Computed values

LDA predicts that AgCd2AlO4 (I-42m) has an electronic DOS in a window of about ±0.2 eV centered on the Fermi energy of 0.193 states/eV per atom.

r²SCAN gives Y3Ir2NiAl3 (P-62m) an electronic DOS in a window of about ±0.2 eV centered on the Fermi energy of 0.558 states/eV per atom.

GGA-PBEsol predicts that a (110)-oriented surface of Pt2PdCu3 (P4/mmm) (3.9 Å thick layer) has an electronic DOS in a window of about ±0.2 eV centered on the Fermi energy of 1.207 states/eV per atom.

r2SCAN+D3(BJ)+SOC gives the (11-20) surface of Mo2GaC (R3m) (9.0 Å film) an electronic DOS in a window of about ±0.2 eV centered on the Fermi energy of 0.716 states/eV per atom.

r²SCAN gives a (110)-oriented surface of TaMo (I4/mmm) (11.2 Å thick layer) an electronic DOS in a window of about ±0.2 eV centered on the Fermi energy of 0.987 states/eV per atom.

HSE06 predicts that the (100) surface of V4Ru4Ir5 (I4/m) (9.7 Å film) has an electronic DOS in a window of about ±0.2 eV centered on the Fermi energy of 0.684 states/eV per atom.

HSE06 predicts that a (10-10) surface slab of TiCu2 (approx. thickness 7 Å, Ag instead of the outermost Cu) has an electronic DOS in a window of about ±0.2 eV centered on the Fermi energy of 0.787 states/eV per atom.

r²SCAN gives TiRhCoSn (F-43m) (remark: not the ground state) an electronic DOS in a window of about ±0.2 eV centered on the Fermi energy of 0.185 states/eV per atom, an average v_F of 2.656 10⁵ m/s, a spin polarization around the Fermi energy of 97.53 %, an isotropic shear modulus μ (Hill approximation) of 71.77 GPa, an E_Hill of 190.1 GPa and an elastic stiffness c11 of 236.3 GPa.

r²SCAN gives a (100) film of CdCoOS (about 11 Å thick (on the ordered crystal's own axes), with Pb for the outermost Cd) (remark: doubtful: the cells may differ in a second way, such as a distortion that only some of them made, so their differences needn't come from the stated change) an electronic DOS in a window of about ±0.2 eV centered on the Fermi energy of 0.162 states/eV per atom, a spin polarization around the Fermi energy of -4.42 % and a highest spin moment of any atom of 2.431 μ_B.

GGA-PBEsol predicts that a (0001)-oriented surface of TaIr3 (R-3m) (4.5 Å thick layer) has an electronic DOS in a window of about ±0.2 eV centered on the Fermi energy of 1.228 states/eV per atom.

GGA-PBEsol predicts that Sc3BiTe2 (I4/mmm) has an electronic DOS in a window of about ±0.2 eV centered on the Fermi energy of 0.612 states/eV per atom.

GGA-PBEsol gives a (11-20)-oriented surface of Mo4InGeC2 (P-6m2) (4.7 Å thick layer) an electronic DOS in a window of about ±0.2 eV centered on the Fermi energy of 0.749 states/eV per atom.

HSE06 predicts that the (11-20) surface of LaPt4CuGa2 (R-3m) (6.4 Å film) has an electronic DOS in a window of about ±0.2 eV centered on the Fermi energy of 0.390 states/eV per atom.

r²SCAN predicts that the (110) surface of Au3Sn2Sb (C2/c) (13.1 Å film) (remark: doubtful) has an electronic DOS in a window of about ±0.2 eV centered on the Fermi energy of 0.422 states/eV per atom.

OFR2 predicts that a (001)-oriented surface of AuIn (Cmcm) (12.8 Å thick layer) (remark: doubtful) has an electronic DOS in a window of about ±0.2 eV centered on the Fermi energy of 0.376 states/eV per atom.

PBEsol+SOC predicts that Fe3Sn (P63/mmc) has an electronic DOS in a window of about ±0.2 eV centered on the Fermi energy of 0.647 states/eV per atom, a highest spin moment of any atom of 2.210 μ_B and a highest atom-resolved orbital moment m_L in absolute value of 0.058 μ_B. Measurements on it find an ordered moment of 2.2 μB (for Fe, saturation magnetisation).

vdW-DF2 gives a (101)-oriented surface of Ti4Pt5Zn (P4/mmm) (11.1 Å thick layer) an electronic DOS in a window of about ±0.2 eV centered on the Fermi energy of 0.851 states/eV per atom.

GGA-PBEsol gives Hf4NbC2N3 (Cm) an electronic DOS in a window of about ±0.2 eV centered on the Fermi energy of 0.289 states/eV per atom, an isotropic shear modulus μ (Hill approximation) of 185.3 GPa, an E_Hill of 453.9 GPa, a VRH Poisson's ratio of 0.225, a longitudinal wave speed c_L in a polycrystal of 6.449 km/s and a shear sound speed (polycrystalline) of 3.843 km/s.

HSE12+SOC predicts that a (110)-oriented surface of Ti2TaGe (P4/mmm) (9.4 Å thick layer) has an electronic DOS in a window of about ±0.2 eV centered on the Fermi energy of 0.479 states/eV per atom.

r²SCAN predicts that a (11-20)-oriented surface of CsPtF6 (R-3m) (4.0 Å thick layer) has an electronic DOS in a window of about ±0.2 eV centered on the Fermi energy of 1.868 states/eV per atom.

r2SCAN+SOC gives a (100)-oriented surface of Ca2Pt2Ge (Fdd2) (7.3 Å thick layer) an electronic DOS in a window of about ±0.2 eV centered on the Fermi energy of 0.550 states/eV per atom.

GGA-PBEsol gives a (10-10)-oriented surface of La3BiSe2 (P-3m1) (11.4 Å thick layer) an electronic DOS in a window of about ±0.2 eV centered on the Fermi energy of 0.661 states/eV per atom.

LDA gives the (11-20) surface of CaCuAs (P-6m2) (10.2 Å film) an electronic DOS in a window of about ±0.2 eV centered on the Fermi energy of 0.215 states/eV per atom.

r²SCAN predicts that a (001)-oriented surface of Mg5Pt6In (Immm) (18.8 Å thick layer) has an electronic DOS in a window of about ±0.2 eV centered on the Fermi energy of 0.304 states/eV per atom.

HSEsol predicts that a (110)-oriented surface of IrPtNi3Al5 (P4mm) (4.1 Å thick layer) has an electronic DOS in a window of about ±0.2 eV centered on the Fermi energy of 0.434 states/eV per atom.

r²SCAN gives a (100)-oriented surface of RuIr4 (I4/m) (15.1 Å thick layer) an electronic DOS in a window of about ±0.2 eV centered on the Fermi energy of 1.059 states/eV per atom.

rVV10 predicts that VSnSSe3 (Pm) has an electronic DOS in a window of about ±0.2 eV centered on the Fermi energy of 0.504 states/eV per atom, a spin polarization around the Fermi energy of 38.40 % and a highest spin moment of any atom of 0.744 μ_B.

GGA-PBEsol predicts that Cd5S3Se2 (Immm) has an electronic DOS in a window of about ±0.2 eV centered on the Fermi energy of 0.199 states/eV per atom.

r2SCAN+SOC predicts that TaMoSi2C4 (P3m1) has an electronic DOS in a window of about ±0.2 eV centered on the Fermi energy of 0.398 states/eV per atom.

AM05 gives a (100)-oriented surface of FePtCu (Imm2) (6.7 Å thick layer) an electronic DOS in a window of about ±0.2 eV centered on the Fermi energy of 0.707 states/eV per atom, a spin polarization around the Fermi energy of -48.22 % and a highest spin moment of any atom of 3.162 μ_B.

LDA predicts that the (100) surface of In8Al (I4/mmm) (20.3 Å film) has an electronic DOS in a window of about ±0.2 eV centered on the Fermi energy of 0.469 states/eV per atom.

HSE06 predicts that a (001)-oriented surface of Li2AuSn2 (I41/amd) (4.9 Å thick layer) (remark: doubtful) has an electronic DOS in a window of about ±0.2 eV centered on the Fermi energy of 0.528 states/eV per atom.